formula & symmetry & case & functional & remark & result & experiment \\
\hline
Mg2TaN3 & C2/c & -1.5% uniaxial strain along [010] & LDA & - & direction-averaged hole mass mh (harmonic mean) 0.596 m_e & - \\
K2AlF6 & P-3m1 & - & SevenNet-0 (machine-learned potential) & - & bulk modulus B0 33 GPa & - \\
SrPbMgH6 & P3m1 & - & LAK & - & direction-averaged hole mass mh (harmonic mean) 0.698 m_e & - \\
tetragonal ScNi2Si3 & I4/mmm & - & PET-OMat-S (machine-learned potential) & - & formation energy per atom -0.7 eV atom⁻¹ & - \\
tetragonal MgScTi4Co6 & I4/mmm & - & r2SCAN & - & calculated band gap Eg 0.0 eV & - \\
orthorhombic NbAlCo2 & Amm2 & - & PET-OMat-S (machine-learned potential) & - & formation energy per atom -0.2 eV atom⁻¹ & - \\
monoclinic ZnV2O6 & C2 & -1% uniaxial strain along [100] & LDA & - & calculated minimum direct energy gap 2.570 eV & unstrained ZnV2O6 (C2/m): smallest direct gap = 2.6 eV (powder, diffuse reflectance) \\
ReWSe4 & P-3m1 & at 6 GPa & mTASK & - & calculated band gap Eg 0.0 eV & - \\
tetragonal Rh2HgGa & P4_2/mmc & - & r2SCAN & doubtful & formation energy per atom -0.3 eV atom⁻¹ & - \\
trigonal Mo2CrRuN4 & P3m1 & P3m1 order with 4% unlike pairs & HSE06 & - & density of states N(E) averaged over approximately EF ± 0.4 eV 0.391 states/eV per atom & - \\
tetragonal MnCo2Al3 & I4/mmm & - & PET-OMat-S (machine-learned potential) & - & volume 12 Å³ per atom & - \\
La2Li2HfZrPt4 & C222 & - & r2SCAN+SOC & - & formation energy per atom -0.9 eV atom⁻¹ & - \\